Q: What does PET-MAD-S 1.6 (machine-learned potential) give for Br6PRb (space group C2/m) (remark: doubtful: it relaxed to a cell whose proportions differ from the given one's by over 8%; without LO-TO splitting)?
A: The highest zone-center phonon is 356 cm⁻¹.

Q: What does r2SCAN+D3(BJ) give for Al2Ti4O11 (space group P-1) (remark: doubtful)?
A: The electron effective mass is 2.65 electron masses.

Q: What does r2SCAN give for AuSn (space group P2_1/m)?
A: The lowest optical phonon at the zone centre (negative if imaginary) is 32.58 cm⁻¹.

Task: estimate the LDA result for AuPt2 (space group I4/mmm).
Answer: volume 15.3 Å³ per atom

When Bi2O6Sr (P-31m) is measured, the volume is 15.77 Å³/atom (diffraction).
Q: What does LAK give for Bi2O6Sr (space group P-31m)?
A: The volume is 16.4 Å³ per atom.

Q: What does r2SCAN give for C2MgO6Pb (space group R-3) (remark: doubtful)?
A: The hole mass (harmonic mean over directions) is 2.793 m_e.

Task: estimate the HSE06 result for La3AsS2 (space group Immm).
Answer: elastic Debye temperature 312.3 K

Task: estimate the HSE06+D3 result for Bi4S3Sb2 (space group P-3m1).
Answer: volume 28.5 Å³ per atom